Within HSE06+D3, S3SnTi [Pnma, No. 62] is found to have a volume of 20 A^3/atom.
Within r2SCAN+U, Ag2CoCuO4 [P2/m, No. 10] is found to have a volume of 11 A^3/atom.
Within HSE06, O32S8Te7Zr [P1, No. 1] is found to have a volume of 16 A^3/atom.
Within r2SCAN, NaO7V3 [Pnma, No. 62] is found to have a volume of 12 A^3/atom.
Ag24TaP7Se32 [Cm] was studied in r2SCANh, where its volume equals 25 A^3/atom.
Sc4Se5S [C2/m] was studied in r2SCAN, where its volume equals 24 A^3/atom.
Sc3MoN4 [P2/c] was studied in HSE06, where its volume equals 11 A^3/atom.
Within r2SCAN, AuLaO3 [Pbcm, No. 57] is found to have a volume of 15 A^3/atom. In the lab, it shows a volume of 15.02 Å³/atom (diffraction).
Within r2SCAN, B2Ni3Sc [Imma, No. 74] is found to have a volume of 10 A^3/atom.
O8PdSn3 [R-3m, No. 166] was studied in r2SCAN+U+rVV10, where its volume equals 12 A^3/atom.
Pd3Au5 [P-4m2] was studied in r2SCAN, where its volume equals 16 A^3/atom.
Sc5Se5Si [C2/m, No. 12] was studied in r2SCAN, where its volume equals 22 A^3/atom.
Within r2SCAN, NaCuTe [P63/mmc] is found to have a volume of 24 A^3/atom. When NaCuTe (P4/nmm) is measured, the volume is 22.73 Å³/atom (diffraction).
Within r2SCAN+rVV10, Bi5O12Ru2 [C2/m, No. 12] is found to have a volume of 14 A^3/atom.
Within r2SCAN+rVV10, O3RhY [Pnma, No. 62] is found to have a volume of 11 A^3/atom.
Within r2SCAN, FeGa2Hf6 [P-62m, No. 189] is found to have a volume of 19 A^3/atom.